DFT results

At the PET-MAD-S 1.6 (machine-learned potential) level, Pb₂SSe [R-3m, No. 166] ((0001)-plane biaxial strain: +1.5%) (remark: without LO-TO splitting) shows an ω_max(Γ) of 186 cm^-1.
According to MACE-MPA-0 (machine-learned potential), W₄GeC₃ [P-43m, No. 215] (remark: without LO-TO splitting) has an ω_max(Γ) of 523 cm^-1.
According to PBE+D3(BJ), ZrTe2 [P-3m1] (on the lattice of RhTe2) (remark: without LO-TO splitting) has an ω_max(Γ) of 256 cm^-1.
According to Stillinger-Weber (force field), Hg2Zn2S3Se [P3m1] (remark: without LO-TO splitting) has an ω_max(Γ) of 448 cm^-1.
According to MEAM (force field), MnFeNi₂ [Pmmm, No. 47] (remark: doubtful: it relaxed to a cell whose proportions differ from the given one's by over 8%; without LO-TO splitting) has an ω_max(Γ) of 270 cm^-1.
At the LDA level, NiAs-type NiBi [P63/mmc] (-2% uniaxial strain along [0001]) (remark: without LO-TO splitting) shows an ω_max(Γ) of 247 cm^-1.
At the GGA-PBE level, Mg₄SnSiO₈ [F-43m, No. 216] (+3% biaxial (001) strain at constant perpendicular cell length) (remark: without LO-TO splitting) shows an ω_max(Γ) of 701 cm^-1.
At the MACE-MPA-0+D3(BJ) (machine-learned potential) level, wurtzite MgO [P63mc] (-1.6% uniaxial strain along [1-100]) (remark: without LO-TO splitting) shows an ω_max(Γ) of 534 cm^-1. Experiment gives unstrained MgO (rocksalt, Fm-3m) a highest zone-centre phonon of 396.5 cm⁻¹ (single crystal, 295 K, infrared reflectance).
At the GGA-PBEsol level, CaSrSn2O6 [P4/mmm] (at 8 GPa) (remark: without LO-TO splitting) shows an ω_max(Γ) of 871 cm^-1.
According to SevenNet-l3i5 (machine-learned potential), Mn₃AuZn₂ [P-3m1, No. 164] (remark: without LO-TO splitting) has an ω_max(Γ) of 239 cm^-1.
According to MACE-MPA-0 (machine-learned potential), C11b TaNi₂ ((100)-plane biaxial strain: +0.75%) (remark: without LO-TO splitting) has an ω_max(Γ) of 210 cm^-1.
According to SevenNet-l3i5 (machine-learned potential), KScHf₂O₆ [P4/mmm, No. 123] (remark: without LO-TO splitting) has an ω_max(Γ) of 846 cm^-1.
At the SevenNet-0 (machine-learned potential) level, Pd₂Ni₆Ge₇Si [Pm, No. 6] (remark: without LO-TO splitting) shows an ω_max(Γ) of 349 cm^-1.
According to GGA-PBEsol, Co₄GeSi₃ [R3, No. 146] (uniaxially strained by +1.5% along [0001]) (remark: without LO-TO splitting) has an ω_max(Γ) of 426 cm^-1.
According to GGA-PBE, SnGeO₄ [I-4m2, No. 119] (uniaxially strained by +2.4% along [001]) (remark: without LO-TO splitting) has an ω_max(Γ) of 761 cm^-1.
According to GGA-PBEsol, L10 NiFe [P4/mmm] (remark: without LO-TO splitting) has an ω_max(Γ) of 300 cm^-1.
At the PET-OMat-S (machine-learned potential) level, Mg₂Cu₄S₃Te₃ [P3m1, No. 156] (remark: without LO-TO splitting) shows an ω_max(Γ) of 363 cm^-1.
At the PBE+D3(BJ) level, ZnHgI₄ [P-4m2, No. 115] (uniaxial strain ∥ [100]: -2.4%, transverse dimensions constant) (remark: without LO-TO splitting) shows an ω_max(Γ) of 200 cm^-1.
At the GGA-PBE level, NaAuTe [P6₃/mmc, No. 194] (uniaxially strained by -0.5% along [0001]) (remark: without LO-TO splitting) shows an ω_max(Γ) of 130 cm^-1.
At the r²SCAN level, rhombohedral potassium niobate (remark: without LO-TO splitting) shows an ω_max(Γ) of 592 cm^-1. In experiments on it, the highest zone-centre phonon is 600 cm⁻¹ (A1(TO) frequency).
At the LDA level, tantalum carbide [P-6m2, No. 187] (constrained to the MoC lattice) (remark: without LO-TO splitting) shows an ω_max(Γ) of 662 cm^-1.
According to PET-OMat-S+D3(BJ) (machine-learned potential), cubic strontium titanate (remark: without LO-TO splitting) has an ω_max(Γ) of 530 cm^-1. Experiment gives it a highest zone-centre phonon of 546 cm⁻¹ (cubic perovskite, earlier experimental reports).
According to PET-OMAD-S+D3(BJ) (machine-learned potential), zinc tin nitride [P3m1, No. 156] (remark: without LO-TO splitting) has an ω_max(Γ) of 633 cm^-1.
At the PET-MAD-S 1.6 (machine-learned potential) level, a 2D sheet of ZrAsBr (+1% equibiaxial in-plane strain) (remark: without LO-TO splitting) shows an ω_max(Γ) of 254 cm^-1.